Simulation summary

1. InAuLa (space group P6̄2m): DFT-PBEsol a-axis lattice constant 7.716 Å, length of lattice vector c 4.273 Å; vs measured: a = 7.727, c = 4.315 Å (diffraction)
2. Cd₂Mg₂SSeTe₂ (space group Pmm2): DFT-PBEsol electron effective mass m* 0.14 mₑ
3. InGaPAs (space group P1), Si substituting for As (site 3 of 3), 1 in 6: DFT-PBEsol a-axis lattice constant 4.008 Å, unit-cell parameter b 6.772 Å, length of lattice vector c 10.73 Å, average nearest-neighbor distance at the 4-coordinate dopant site 2.490 Å, per-atom volume change ΔV/V0 -0.653 %
4. ordered GeS₀.₅Se₀.₅ (space group P2₁/m), nanosheet, 1 ML: DFT (LDA) EA 3.6 eV